{"compound": "HfTaMoC3", "space_group": "P-3m1", "system": "at 15 GPa", "method": "GGA-PBEsol", "DOS within ~0.4 eV of EF [states/eV per atom]": 0.331}
{"compound": "Co5Rh", "space_group": "Pmm2", "system": "on the lattice of Ru5Rh", "method": "r²SCAN", "DOS within ~0.4 eV of EF [states/eV per atom]": 0.882, "DOS spin polarization near EF [%]": -65.11, "highest spin moment of any atom [μ_B]": 2.191}
{"compound": "WNb3S7Se", "space_group": "P3m1", "method": "DFT-LDA", "remark": "doubtful", "DOS within ~0.4 eV of EF [states/eV per atom]": 0.537}
{"compound": "trigonal tungsten titanium rhenium sulfide W2TiReS8", "space_group": "P3m1, trigonal", "system": "-2% uniaxial strain along [11-20]", "method": "PBE+D3(BJ)", "remark": "doubtful", "DOS within ~0.4 eV of EF [states/eV per atom]": 0.303, "DOS spin polarization near EF [%]": 12.86, "highest spin moment of any atom [μ_B]": 0.317}
{"compound": "Zr5Sn3O", "space_group": "P63/mcm", "system": "+2.25% shear strain between [0001] and [1-100]", "method": "DFT-LDA", "DOS within ~0.4 eV of EF [states/eV per atom]": 0.505, "strain-induced change in total energy [meV per atom]": 2.167, "shear stress [GPa]": 1.672}
{"compound": "tetragonal chromium nitride CrN", "space_group": "I4/mmm, tetragonal", "system": "+2.4% biaxial strain in the (001) plane", "method": "GGA-PBE", "remark": "doubtful", "DOS within ~0.4 eV of EF [states/eV per atom]": 0.471}
{"compound": "orthorhombic La-Zn compound LaZn2", "space_group": "Imma, orthorhombic", "method": "PBE+D3", "DOS within ~0.4 eV of EF [states/eV per atom]": 0.707}
{"compound": "trigonal Nb6CN2", "space_group": "P-31m, trigonal", "system": "P-31m order with 33% unlike pairs", "method": "WC", "DOS within ~0.4 eV of EF [states/eV per atom]": 0.378}
{"compound": "orthorhombic titanium tantalum niobium nitride TiTaNbN3", "space_group": "Pmm2, orthorhombic", "method": "TPSS", "DOS within ~0.4 eV of EF [states/eV per atom]": 0.432}
{"compound": "orthorhombic MgRu6As2P2", "space_group": "Amm2, orthorhombic", "method": "DFT-LDA", "DOS within ~0.4 eV of EF [states/eV per atom]": 0.634}
{"compound": "monoclinic ordered Ta0.25Nb0.75Se2", "space_group": "P2/m, monoclinic", "method": "MS2", "DOS within ~0.4 eV of EF [states/eV per atom]": 0.616}
{"compound": "trigonal HfMo5CN5", "space_group": "P3m1, trigonal", "method": "GGA-PBE", "DOS within ~0.4 eV of EF [states/eV per atom]": 0.410}
{"compound": "cubic Ti-Ni compound Ti2Ni", "space_group": "Fd-3m, cubic", "system": "-1.2% uniaxial strain along [001]", "method": "r²SCAN", "DOS within ~0.4 eV of EF [states/eV per atom]": 1.299}
{"compound": "hexagonal tantalum vanadium nitride TaVN2", "space_group": "P-6, hexagonal", "method": "rev-vdW-DF2", "remark": "doubtful", "DOS within ~0.4 eV of EF [states/eV per atom]": 0.236}
{"compound": "orthorhombic manganese tantalum niobium oxide MnTa2NbO8", "space_group": "Imm2, orthorhombic", "method": "GGA-PBEsol", "remark": "not the ground state", "DOS within ~0.4 eV of EF [states/eV per atom]": 0.262, "DOS spin polarization near EF [%]": -42.19, "highest spin moment of any atom [μ_B]": 3.714}
{"compound": "WMoTe4", "space_group": "P21/m", "system": "+1.2% biaxial strain in the (001) plane", "method": "rVV10", "DOS within ~0.4 eV of EF [states/eV per atom]": 0.351, "average in-plane stress (tensile positive) [GPa]": 1.431}
{"compound": "monoclinic magnesium palladium telluride MgPdTe4", "space_group": "P2_1/c, monoclinic", "system": "+1% biaxial strain in the (010) plane, other dimensions held", "method": "GGA-PBEsol", "DOS within ~0.4 eV of EF [states/eV per atom]": 0.456, "strain-induced change in total energy [meV per atom]": 1.807, "average in-plane stress (tensile positive) [GPa]": 1.099}
{"compound": "CsW2S6", "space_group": "Fd-3m", "method": "GGA-PBE", "DOS within ~0.4 eV of EF [states/eV per atom]": 0.477}
{"compound": "cubic cobalt telluride Co3Te4", "space_group": "Fd-3m, cubic", "method": "LDA (VWN)", "remark": "doubtful", "DOS within ~0.4 eV of EF [states/eV per atom]": 0.653}
{"compound": "orthorhombic Au-Ag-Cu-In compound AuAg2CuIn12", "space_group": "Pmm2, orthorhombic", "system": "at 1 GPa", "method": "GGA-PBEsol", "DOS within ~0.4 eV of EF [states/eV per atom]": 0.344}
{"compound": "orthorhombic As", "space_group": "Cmce, orthorhombic", "method": "DFT-LDA", "DOS within ~0.4 eV of EF [states/eV per atom]": 0.130}
{"compound": "Mo3CrN4", "space_group": "C2/m", "system": "+1% uniaxial strain along [0001]", "method": "GGA-PBEsol", "DOS within ~0.4 eV of EF [states/eV per atom]": 0.546, "highest spin moment of any atom [μ_B]": 0.944, "strain-induced change in total energy [meV per atom]": 1.812, "σ_uniaxial (tensile > 0) [GPa]": 6.431}
{"compound": "trigonal ordered ReS0.5Se1.5", "space_group": "P3m1, trigonal", "method": "rev-vdW-DF2", "DOS within ~0.4 eV of EF [states/eV per atom]": 0.777}
{"compound": "orthorhombic barium lanthanum copper oxide Ba2LaCu3O7", "space_group": "Pmmm, orthorhombic", "system": "+3% biaxial strain in the (001) plane", "method": "r²SCAN", "remark": "doubtful", "DOS within ~0.4 eV of EF [states/eV per atom]": 0.348, "strain-induced change in total energy [meV per atom]": 18.90}
{"compound": "trigonal TaSiC2", "space_group": "P3m1, trigonal", "system": "+2.25% uniaxial strain along [0001]", "method": "GGA-PBE", "DOS within ~0.4 eV of EF [states/eV per atom]": 0.371, "strain-induced change in total energy [meV per atom]": 6.084, "σ_uniaxial (tensile > 0) [GPa]": 6.977}
{"compound": "rutile VO2", "system": "no spin", "method": "GGA-PBE", "DOS within ~0.4 eV of EF [states/eV per atom]": 0.753}
{"compound": "tetragonal Mo-Al compound MoAl2", "space_group": "I4_1/amd, tetragonal", "method": "DFT-LDA", "DOS within ~0.4 eV of EF [states/eV per atom]": 0.796}
{"compound": "Y2Ru2O7 pyrochlore", "method": "GGA-PBEsol", "DOS within ~0.4 eV of EF [states/eV per atom]": 0.641, "DOS spin polarization near EF [%]": -13.83, "highest spin moment of any atom [μ_B]": 0.266, "experiment": "ordered moment = 1.36 μB (cubic pyrochlore, for Ru, neutron powder diffraction)"}
{"compound": "trigonal Sb4NI", "space_group": "P3m1, trigonal", "system": "on the lattice of As4NI", "method": "DFT-LDA", "remark": "doubtful", "DOS within ~0.4 eV of EF [states/eV per atom]": 0.415}
{"compound": "HfZrC2", "space_group": "Imma", "method": "revPBE", "DOS within ~0.4 eV of EF [states/eV per atom]": 0.152}
{"compound": "hexagonal tungsten aluminum carbide W3AlC2", "space_group": "P6_3/mmc, hexagonal", "system": "-1.6% uniaxial strain along [0001]", "method": "GGA-PBEsol", "DOS within ~0.4 eV of EF [states/eV per atom]": 0.637, "strain-induced change in total energy [meV per atom]": 2.892, "σ_uniaxial (tensile > 0) [GPa]": -4.769}
{"compound": "monoclinic Hf2ZrCN2", "space_group": "C2, monoclinic", "system": "Imm2 order", "method": "GGA-PBEsol", "DOS within ~0.4 eV of EF [states/eV per atom]": 0.257}